Within r2SCAN+D3(BJ), Li2BaSe2 (P-3m1) is found to have a V/N of 25.3 Å³ per atom.
Ca5VO6 (C2/m) (-2% uniaxial strain along [010]) was studied in HSE06 (remark: not the ground state), where its V/N equals 12.9 Å³ per atom.
Within SCAN0, Rb2TiCl4Br2 (I4/mmm, #139) (+1.6% biaxial strain in the (001) plane) is found to have a V/N of 29.3 Å³ per atom.
Pd10CdIn (C2/m, #12) was studied in GGA-PBEsol (remark: doubtful: it relaxed to a cell whose proportions differ from the given one's by over 8%), where its V/N equals 15.2 Å³ per atom.
Within PET-OMat-S (machine-learned potential), TaFeAuAl (F-43m, #216) (remark: not the ground state) is found to have a V/N of 15.6 Å³ per atom.
LaPt2Al (R-3m, #166) was studied in PET-OMAD-S (machine-learned potential), where its V/N equals 20.5 Å³ per atom.
Within optB88-vdW, hafnium tungstate (HfW2O8) (P-3m1, #164) (+1.6% biaxial strain in the (0001) plane) (remark: doubtful: it relaxed to a cell whose proportions differ from the given one's by over 8%) is found to have a V/N of 15.1 Å³ per atom.
Within Hartree-Fock, LaIrPoO6 (P312) is found to have a V/N of 14.6 Å³ per atom.
Within r2SCAN+D3(BJ)-ATM, Sc6Pd3LiAg2 (Immm, #71) is found to have a V/N of 18.5 Å³ per atom.
corundum-type indium oxide (-1.5% biaxial strain in the (11-20) plane) was studied in LDA, where its V/N equals 12.4 Å³ per atom. Experimentally, unstrained In2O3 (R-3c) has a volume of 12.61 Å³/atom (diffraction).
Within r²SCAN, Sr2Fe2OS2Cl2 (I4/mmm, #139) is found to have a V/N of 19.4 Å³ per atom.
InGa3P3As (Amm2, #38) was studied in GFN1-xTB (tight binding), where its V/N equals 23.4 Å³ per atom.
Sc2InAl2N5 (R-3m, #166) (at 4 GPa) was studied in r²SCAN, where its V/N equals 10.2 Å³ per atom.
AlCrO2Cl2 (Pmm2) was studied in rVV10, where its V/N equals 15.6 Å³ per atom.
Ti3Nb3C4N2 (P4mm, #99) was studied in HISS, where its V/N equals 10.3 Å³ per atom.
Within LDA, Ti2GaAl3 (Cmmm, #65) is found to have a V/N of 15.0 Å³ per atom.